Simulation summary

GFN1-xTB (tight binding) gives ordered Si$_{0.5}$Ge$_{0.5}$ (P6$_{3}$mc, hexagonal) (+1% biaxial strain parallel to (10-10)) (remark: without LO-TO splitting) a highest Γ-point phonon frequency of 329 cm^-1. Experiment gives Si0.5Ge0.5 (diamond-type random alloy, Fd-3m) a highest zone-centre phonon of 490 cm⁻¹ (film, 300 K, Raman scattering). DFT-PBEsol gives AuInSn (R-3m, rhombohedral) (remark: without LO-TO splitting) a highest Γ-point phonon frequency of 129 cm^-1.